Simulation summary

[r²SCAN] FeNi [P6̄m2, #187]: net magnetic moment = 1.71 μB per atom [experiment: FeNi (alloy, Fm-3m): saturation moment per atom = 1.64 μB (magnetic induction)]
[r²SCAN] CaRh₂IrC [P4/mmm, #123]: net magnetic moment = 0.04 μB per atom
[r²SCAN] ZrV₃Rh₆ [P2₁/m, #11]: net magnetic moment = 0.23 μB per atom
[r²SCAN] Na₄AcO₄ [C2/m, #12]: net magnetic moment = 0.11 μB per atom